Volume, by material and method

LaZn5 (P6/mmm): calculated: PET-MAD-S 1.6 (machine-learned potential) 17.69 Å³/atom; r²SCAN 17.85 Å³/atom; PBEsol 17.42 Å³/atom | expt.: 18.36 Å³/atom (296 K, diffraction)
PuOs2 (Fd-3m): calculated: SevenNet-0 (machine-learned potential) 17.29 Å³/atom; r²SCAN 18.03 Å³/atom; PBEsol 17.37 Å³/atom | expt.: 17.79 Å³/atom (diffraction)
C8H10O3 (P21): calculated: r2SCAN+rVV10 8.5 Å³/atom | expt.: 9.18 Å³/atom (200 K, diffraction)
Fe7(PO4)6 (P-1): calculated: r2SCAN+U 11.23 Å³/atom | expt.: 11.43 Å³/atom (diffraction)
C10H8Br2CdN2 (C2/c): calculated: r2SCAN+rVV10 12.06 Å³/atom | expt.: 12.56 Å³/atom (294 K, diffraction)
TiP3O9 (Cc): calculated: r2SCAN+U 12.72 Å³/atom; r²SCAN 12.67 Å³/atom | expt.: 12.60 Å³/atom (298 K, diffraction)
Cu2V2O7 (C2/c): calculated: r2SCAN+U 12.02 Å³/atom; r²SCAN 12.09 Å³/atom | expt.: 13.30 Å³/atom (diffraction)
NaTi2O4 (Pnma): calculated: r2SCAN+U 10.52 Å³/atom; r²SCAN 10.43 Å³/atom; PBEsol 10.36 Å³/atom | expt.: 10.51 Å³/atom (diffraction)
triclinic TlSbS2: calculated: PBEsol 25.75 Å³/atom; HSE06 28.74 Å³/atom; r²SCAN 27.96 Å³/atom | expt.: 26.66 Å³/atom (diffraction)
α-Sr3(PO4)2 (R-3m): calculated: LDA 12.11 Å³/atom; PBE 13.24 Å³/atom; r²SCAN 12.79 Å³/atom | expt.: 12.69 Å³/atom (diffraction)
SrBe3O4 (P-62c): calculated: HSE06 10.12 Å³/atom; PBE 10.4 Å³/atom; r²SCAN 10.16 Å³/atom | expt.: 10.21 Å³/atom (diffraction)
Ag2SeO3 (P21/c): calculated: the learned potential PET-MAD, at its own relaxed structure and not DFT's 14.62 Å³/atom; HSE06 15.48 Å³/atom; r²SCAN 14.53 Å³/atom | expt.: 14.53 Å³/atom (diffraction)
K6Ti2OS6 (P21/c): calculated: r2SCAN+rVV10 28.16 Å³/atom | expt.: 28.64 Å³/atom (diffraction)
parkerite-type Ni3Bi2S2: calculated: r2SCAN+rVV10 18.02 Å³/atom; r²SCAN 18.4 Å³/atom; PBE 18.72 Å³/atom | expt.: 18.28 Å³/atom (diffraction)
Pr2Te4O11 (C2/c): calculated: HSE06 15.95 Å³/atom; PBE0 15.9 Å³/atom; LDA 14.62 Å³/atom | expt.: 15.30 Å³/atom (diffraction); 14.89 Å³/atom (diffraction)
C4H5DyN2O7S (P21/c): calculated: r2SCAN+rVV10 10.11 Å³/atom | expt.: 10.40 Å³/atom (293 K, diffraction)